Calculated properties

monoclinic HfZrSi4C6 (space group Cm, no. 8) by DFT-r2SCAN => atomic volume 12.1 A^3/atom
orthorhombic Cu2GaAlS4 (space group Ama2, no. 40) by DFT-r2SCAN => atomic volume 18.5 A^3/atom
Ba2NiP2 (space group I4/mmm), at 1 GPa by DFT-PBEsol => atomic volume 29.2 A^3/atom
monoclinic BiInSb2Te6 (space group C2, no. 5), C2 order with 58% unlike pairs by DFT-PBEsol => atomic volume 31.1 A^3/atom
monoclinic Ag2HgSiS3Te (space group Cm, no. 8), -1% biaxial strain in the (010) plane by DFT-HSE06 => atomic volume 24.4 A^3/atom
high-temperature V3O5, at 2.5 GPa by DFT-PBEsol => atomic volume 9.8 A^3/atom; vs experiment: V3O5 (C2/c) at ambient pressure: volume = 10.17 Å³/atom (diffraction)
tetragonal UCoGa5 (space group P4/mmm, no. 123) by DFT-HSE06 => atomic volume 16.6 A^3/atom; vs experiment: volume = 17.21 Å³/atom (diffraction)
trigonal TiMo3S4Se4 (space group P3m1, no. 156) by GFN1-xTB (tight binding) (remark: doubtful: it relaxed to a cell whose proportions differ from the given one's by over 8%) => atomic volume 18.9 A^3/atom
ScPd6Ge2 (space group P-62m) by PET-MAD-S 1.6 (machine-learned potential) => atomic volume 15.4 A^3/atom
Hf3S4Te2 (space group P3m1) by rev-vdW-DF2 => atomic volume 24.5 A^3/atom
tetragonal LaNd2SnO (space group P4/mmm, no. 123) by DFT-r2SCAN => atomic volume 25.1 A^3/atom
Mg2Zr2PdAuIn2 (space group P-4m2) by SCAN+rVV10 => atomic volume 19.2 A^3/atom
R-Nb2O5 (space group C2/m, no. 12), +1% biaxial strain in the (010) plane by DFT-r2SCAN => atomic volume 14.2 A^3/atom; vs experiment: unstrained Nb2O5 (C2/m): volume = 14.64 Å³/atom (diffraction)
orthorhombic Mg2Au2Ga (space group Immm, no. 71) by mBEEF => atomic volume 18.4 A^3/atom
rhombohedral CsCuF6 (space group R-3, no. 148) by DFT-HSE06 => atomic volume 17.9 A^3/atom
MoSi3C4 (space group Pmm2), Pmm2 order by DFT-r2SCAN => atomic volume 11.0 A^3/atom